Crystal  Space group  Case  Method  Remark  Result  experiment
Hf3Zr4Zn  #187  -  PBEsol  -  resistivity ρ at 300 K 136.5 uOhm cm  -
Cs2LiRhF6  #225  -  HSE06  -  calculated bandgap energy 4.34 eV  -
YCuSeS  #156  -  HSE06  -  calculated bandgap energy 2.21 eV  -
YP5  #11  -  r²SCAN with independent particles and G0W0's gap, where absorption reaches 1 per μm  by direct transitions alone, 0.62 eV above the indirect gap  photon energy at which the absorption coefficient reaches 1 μm⁻¹ 1.39 eV  -
Ga4GeS4  #9  wavelength: 2090  crystal optics for second-harmonic generation (r²SCAN+rVV10's bands, shifted to HSE06's gap)  -  birefringent walk-off at the best phase-matching orientation for a 2090 nm pump 0.4 deg; birefringence Δn at 2090 nm 0.045; shortest wavelength generated by phase-matched frequency doubling 977 nm  -
LiCa2NS  #123  gap: own, wavelength: 589, thickness: 500  r²SCAN with independent particles and r²SCAN's gap, at long wavelengths  -  static refractive index in the independent-particle approximation 2.34; zero-frequency birefringence at the independent-particle level 0.199  -
NaMgCd3P3  #8  -  r²SCAN, averaged at 300 K  -  mean hole effective mass mh* 0.35 mₑ  -
YPoSe  Immm  -  r²SCAN+rVV10  -  net magnetization 0.00 μB per atom  -
PbC4O4  #123  -  DD-r²SCANH with spin-orbit coupling  -  calculated bandgap energy 2.71 eV  -
K4SeS  #166  -  r2SCAN  -  calculated EP at the smallest direct gap 0.80 eV  -
α-MgH2  -  -  r2SCAN  -  G 38 GPa; Young's modulus E 92 GPa  -
BiSbO3  P41  -  r2SCAN  -  mass density 7.83 g/cc; energy relative to competing phases 31 meV/atom; cohesion energy 4.01 eV/atom  -
B19 TiPd  #51  -  r2SCAN  -  formation energy per atom -0.55 eV/atom  -
La2ThO4Te  #129  temperature: 300  Boltzmann equation in PET-MAD, on a structure that the potential relaxed and DFT didn't  -  κC/(κP + κC) at 300 K (phonon BTE, ML potential) 3 %; 4ph share of the total scattering rate of heat-carrying phonons at 300 K (phonon BTE with an ML potential) 5 %; thermal-conductivity-weighted median phonon mean free path at 300 K from the BTE with a machine-learning interatomic potential 20.8 nm  -
RbTe  Pbam  -  r2SCAN  -  formation energy per atom -1.02 eV/atom  -
NaNbSe2  #194  carriers: electrons  PBEsol, with HSE06's band energies  -  acoustic phonon contribution to electron resistivity (to the nearest 5%) 10 %; m*_DOS (electrons, HSE06 bands) 1.93 mₑ  -
alpha-MgSO4  -  -  r²SCAN+rVV10  -  εs 6.2  MgSO4 (phase not stated): static permittivity 8.2 (298 K)
ferroelectric LiNbO3  R3c  -  vdW-DF-cx  -  formation energy per atom -2.67 eV/atom  formation enthalpy -1342 kJ/mol (rhombohedral, powder, 298 K, oxide melt solution calorimetry with thermochemical cycle)
Hf4SbTe3  #187  -  LDA  -  volume per atom 22.3 Å³ per atom  -
CsRuIrAs2  I-4m2  -  PBEsol  -  intrinsic (phonon-limited) resistivity along the easy transport direction at 300 K 17.19 uOhm cm; ratio of the largest to the smallest principal resistivity 26.10; Ziman resistivity ρe-ph at T = 77 K 4.40 uOhm cm; temperature coefficient of the phonon-limited resistivity at 300 K 0.36 % per K; Drude transport lifetime τtr at T = 300 K 27.0 fs; DFT-PBEsol intraband plasma frequency 2.68 eV  -
Li3NiMoO5  #2  -  r²SCAN+U  -  formation energy per atom -2.00 eV/atom  -
Eu2SnBr6  #164  -  r²SCAN+rVV10  -  mass density 5.21 g/cc; energy relative to competing phases 49 meV/atom; cohesion energy 3.69 eV/atom  -
SrCa2MgSi2  Pmc21  -  HSE06  -  calculated minimum direct band gap 0.61 eV  -
Zr2S  #194  -  r²SCAN+rVV10  -  mass density 5.96 g/cc; energy relative to competing phases 106 meV/atom; cohesion energy 6.20 eV/atom; DOS at the Fermi level 0.81 per eV per atom  -
Li4La7Sb5O24  #146  -  r2SCAN  -  net magnetization 0.00 μB per atom  -
Cs2NaAsO4  #11  temperature: 300  Boltzmann equation in PET-MAD, on a structure that the potential relaxed and DFT didn't  -  directionally averaged lattice contribution to the thermal conductivity at 300 K (MLFF + BTE) 0.81 W m⁻¹ K⁻¹; largest principal value of the lattice thermal conductivity tensor at 300 K (machine learning interatomic potential, phonon BTE) 0.90 W m⁻¹ K⁻¹; lattice thermal conductivity along the least conductive direction at 300 K (BTE, machine-learned potential) 0.71 W m⁻¹ K⁻¹; ratio of largest to smallest principal lattice thermal conductivity at 300 K from the phonon Boltzmann equation with a machine-learnt potential 1.25; direction-averaged LTC in the isotopically pure limit at 300 K (MLP-based phonon BTE) 0.82 W m⁻¹ K⁻¹; phonon ⟨Γ/ω⟩ at 300 K (MLIP, BTE) 6.5 %  -
MgRh2Tl  #225  -  PBEsol  -  Allen–Dynes logarithmic average frequency 13.1 meV; λ⟨ω²⟩ 28 meV²  -
LiThB  P-62m  -  r2SCAN  -  r2SCAN resistivity of a square wire of width 8 nm at 300 K 140.1 uOhm cm  -
Ba2SnP2F2  #115  -  BEEF-vdW  -  formation energy per atom -2.05 eV/atom  -
CuCl  Pa-3  -  r²SCAN+rVV10  -  net magnetization 0.00 μB per atom  -
Ti3Rh4  #148  -  r2SCAN  -  calculated bandgap energy 0.00 eV  -
LaAcO3  #156  -  HSE06  -  net magnetization 0.00 μB per atom  -